Sn7InNi4 (Amm2) by PET-OMat-S (machine-learned potential) → V/N 19.2 Å^3/atom
Ag2LaSi2 (I4/mmm) by HSE → V/N 19.8 Å^3/atom; vs expt.: volume 19.63 Å³/atom (diffraction)
GeSi5 (Imm2) by SCAN+rVV10 → V/N 20.3 Å^3/atom
AlLa2Mg (Fm-3m) by DFT-LDA → V/N 26.9 Å^3/atom
HfZrRh2As2 (P-4m2) by r2SCAN+rVV10 → V/N 18.4 Å^3/atom
AlTi2C (R-3m), -1.5% biaxial strain in the (11-20) plane by AM05 → V/N 13.3 Å^3/atom
ZnCuSr2 (R3m) by r2SCAN+SOC → V/N 32.8 Å^3/atom
Ni3MnLu2Ge4 (C222) by r²SCAN (remark: doubtful: a missing or small moment may come from starting with too little spin, or none) → V/N 15.4 Å^3/atom
AgNiTi2 (P4mm) by PET-OMat-S (machine-learned potential) → V/N 15.4 Å^3/atom
AlAuScLi (F-43m) by GGA-PBEsol → V/N 16.1 Å^3/atom
Au2GeSe3 (Imm2) by HSE → V/N 25.4 Å^3/atom
In4SbAs3 (Pm-3m) by GFN1-xTB (tight binding) → V/N 20.9 Å^3/atom
PdIn2 (I4/mcm) by HSE → V/N 20.6 Å^3/atom
ordered Mg0.5Zn0.5BeS2 (P-42m), -1% biaxial strain in the (001) plane by SOGGA → V/N 17.0 Å^3/atom
Mn3Mg3Se4Te2 (P3m1), +3% biaxial strain in the (0001) plane by r²SCAN (remark: not the ground state) → V/N 29.1 Å^3/atom
zinc-blende gallium antimonide (F-43m), at 1.5 GPa by DFT-LDA → V/N 26.9 Å^3/atom
La2InSi (Amm2) by PET-OMAD-S (machine-learned potential) → V/N 28.2 Å^3/atom
Ga2ScMg (P4/mmm) by r2SCAN+D3(BJ)-ATM → V/N 17.7 Å^3/atom
ordered In0.5Al1.5PBi (Amm2) by GAM → V/N 28.5 Å^3/atom
LaAu2ZnAl2 (P-3m1) by GGA-PBEsol → V/N 19.7 Å^3/atom
ordered Mg0.5Cd0.5SnPAs (P1), +1.5% uniaxial strain along [100] by HSE → V/N 26.7 Å^3/atom
V2GeO (R3m) by GGA-PBEsol → V/N 11.2 Å^3/atom
xenon (P63/mmc) by DFT-LDA → V/N 50.0 Å^3/atom
HfTe (P-6m2) by HSE12s → V/N 23.2 Å^3/atom
LaRuGe2 (R-3m) by HSE → V/N 20.2 Å^3/atom
In3ZnCa2 (Cm) by SevenNet-0 (machine-learned potential) → V/N 25.8 Å^3/atom
Sc4Au3Al (R-3m), at 3 GPa by r2SCAN+D3(BJ)-ATM → V/N 18.7 Å^3/atom
Hf3Pd3CuAu2In3 (Imm2) by r²SCAN → V/N 17.8 Å^3/atom
ordered Si1.5Ge0.5C (Imm2) by MACE-MPA-0 (machine-learned potential) → V/N 13.3 Å^3/atom
GaLiSSe (I212121) by GGA-PBEsol → V/N 21.3 Å^3/atom
ordered In0.2Al0.8P0.2As0.8 (R3m) by OFR2 → V/N 23.2 Å^3/atom
Be2GeSiP4 (I-4) by r2SCAN+rVV10 → V/N 17.0 Å^3/atom